We ran revPBE+D3(BJ) on Zn substituting for In in InBP2 [P-4m2] (1 in 8) (remark: doubtful: it includes the strain energy of another functional's geometry) and found that its substitution energy is -0.65 eV.
When the (10-10) Al2InGa3Sb6 surface [P31m, #157] (19.7 Å slab) is calculated with GGA-PBEsol, the mean distance to the nearest neighbour is 2.655 Å, the distance between the film's outermost nuclei is 18.31 Å and the shortest distance between two atoms is 2.607 Å.
When a nanosheet of BiSbSe3 [R3m, #160] (2 ML) is calculated with RPBE+D3 (remark: doubtful), the electron affinity is 4.88 eV.
We ran GGA-PBE on the (11-20) TaSiC2 surface [R3m, #160] (8.0 Å slab) and found that its work function is 3.87 eV.
When ordered GeAs0.5P0.5 [Cm, #8] is calculated with MACE-MPA-0+D3(BJ) (machine-learned potential), the shear modulus (Hill average) is 28.64 GPa, the Young's modulus (Hill average) is 72.41 GPa and the Poisson's ratio (Hill average) is 0.264.
We ran GGA-PBEsol on GaBAsSb [R3m, #160] and found that its elastic constant C13 is 35.29 GPa, its elastic constant C33 is 192.7 GPa, its elastic constant C44 is 48.10 GPa, its Poisson's ratio (Hill average) is 0.221, its Vickers hardness (empirical estimate) is 8.652 GPa and its longitudinal speed of sound in a polycrystal is 5.320 km/s.
When MgBe3O4 [P3m1, #156] is calculated with GGA-PBE, the elastic constant C33 is 395.2 GPa and the elastic constant C44 is 48.58 GPa.
We ran PBE+D3 on a neutral Sb-on-Bi antisite (next to 4 Se and 2 Te) in a sheet of Bi2InSbTe3Se3 (20-atom cell, from the pure elements) (remark: doubtful: it includes the strain energy of another functional's geometry) and found that its defect formation energy is 0.37 eV.
We ran DFT-LDA on a neutral Ga-on-Al antisite (site 1 of 5) in GaAl5N6 [Cm] (36-atom cell) and found that its mean outward shift of the defect site's first shell of neighbours is 0.043 Å and its largest shift of a host atom is 0.053 Å.
When a vanadium substitutional on Mn in MgMnS3 [R-3, #148] (1 out of 6) is calculated with GGA-PBEsol, the net spin moment of the cell is 2 μB and the largest spin moment on one atom is 2.564 μB.
We ran GGA-PBEsol on the (11-20) SnGe2 surface [P3m1, #156] (8.5 Å thick hydrogen-passivated film) and found that its ionization potential is 4.45 eV.
When Ti2GeO6 [C222, #21] is calculated with rigid-ion Morse (force field) (remark: doubtful: the cell and its end members may not have kept one structure), the energy of mixing from TiO2 and GeO2 in the P6222 structure is 0.876 meV/atom.
When Ba2PtAuAs2 [P-6m2, #187] is calculated with GGA-PBE, the bulk modulus is 58 GPa.
We ran GGA-PBEsol on the (11-20) ordered Cd0.5Zn0.5Se0.5Te0.5 surface [R3m, #160] (6.4 Å slab) and found that its electron affinity is 3.89 eV.
We ran GGA-PBEsol on the (110) rock-salt CsCl surface [Fm-3m, #225] (12.2 Å slab) and found that its computed band gap is 4.26 eV. In the lab, bulk CsCl (Pm-3m) shows a band gap of 8.3 eV.
We ran GGA-PBE on the (100) WAs2 surface [C2/m, #12] (12.0 Å slab) and found that its surface energy is 1.10 J/m².
When the (001) surface of Ag2CO3 [P21/m] (4.9 Å film) is calculated with GGA-PBEsol, the surface energy is 0.40 J/m².
We ran HSE06@PBE on the (100) ordered ZnSe0.6Te0.4 surface [Imm2, #44] (4.1 Å slab) and found that its ionization potential is 6.22 eV.
We ran WC on ZrTi5N6 [C2/m] and found that its density of states within about 0.4 eV of the Fermi level is 0.398 states/eV per atom.
We ran GGA-PBE on the (11-20) BaSb2O6 surface [P-31m, #162] (5.4 Å slab) and found that its ionization potential is 6.23 eV.
When a N substitutional on C (N(C)) in TiCrC2 [R-3m, #166] (1 out of 14) is calculated with SevenNet-l3i5 (machine-learned potential), the substitution energy is -1.55 eV.
We ran optB86b-vdW on ordered Ti0.5Zr0.5SnS4 [C2/m, #12] and found that its volume is 22.4 Å³ per atom.
We ran r²SCAN on the (11-20) ordered Zr0.5Ti0.5N surface [P-6m2, #187] (6.1 Å slab) and found that its density of states within about 0.2 eV of the Fermi level is 0.445 states/eV per atom.
When MnCoB4 [Pmm2, #25] is calculated with GGA-PBEsol, the lattice constant a is 2.809 Å, the lattice constant b is 4.337 Å, the lattice constant c is 3.743 Å, the density is 5.721 g/cm³, the mean distance to the nearest neighbour is 1.877 Å and the shortest distance between two atoms is 1.786 Å.